Computed values

Q: What does HSE06+D3 give for ZrSn$_2$PtSe$_8$ (#10)?
A: The calculated E$_g$ (direct) is 0.968 eV.

Q: What does r²SCAN+SOC give for LaCoGa$_6$ (#123)?
A: The DOS within ~0.2 eV of E$_F$ is 0.379 states/eV per atom.

Task: estimate the HSE06 result for Eu$_2$MgZnAl$_6$ (#21) ((100) in-plane biaxial strain of +1.5%).
Answer: calculated band gap 0.00 eV

Q: What does SCAN give for Cd$_2$Hg$_3$S$_3$Se$_2$ (#44) (remark: doubtful: it includes the strain energy of another functional's geometry)?
A: The enthalpy of formation is -0.39 eV per atom.

Task: estimate the PBEsol result for Mg$_2$Cd$_2$S$_3$Se (#35) (remark: without LO-TO splitting).
Answer: ω$_{max}$(Γ) 337 cm-1

Q: What does HSE06 give for Ta$_4$FeIr$_3$ (#139) (constrained to the Hf$_4$FeIr$_3$ lattice)?
A: The net magnetization is 0.27 μB per atom.

Task: estimate the HSE06 result for TlC4O2F2 (P-1) (-1.5% uniaxial strain along [010]) (remark: doubtful: it relaxed to a cell whose proportions differ from the given one's by over 8%).
Answer: calculated band gap 4.43 eV

Task: estimate the SCAN result for Ni2CuIn2 (P-3m1) (+3% biaxial strain in the (0001) plane).
Answer: DOS within ~0.2 eV of E$_F$ 0.580 states/eV per atom

Q: What does vdW-DF2 give for Hg2SiTe4 (I-42m) (remark: without LO-TO splitting)?
A: The ω$_{max}$(Γ) is 312 cm-1.

Q: What does HSE06 give for CaFeOSe (#4)?
A: The maximum spin magnetic moment on a single atom is 3.534 μB.
Experimentally, CaFeOSe (Cmc21) has an ordered moment of 3.52 μB (for Fe, 5 K, powder neutron diffraction).

Task: estimate the BEEF-vdW result for TiCuAgF$_8$ (#156) (at p = 12 GPa).
Answer: spin polarisation near the Fermi level -16.64 %

Q: What does r2SCAN give for C14H8S2 (P21/c) (remark: doubtful)?
A: The directionally averaged hole effective mass (harmonic mean) is 5.620 mₑ.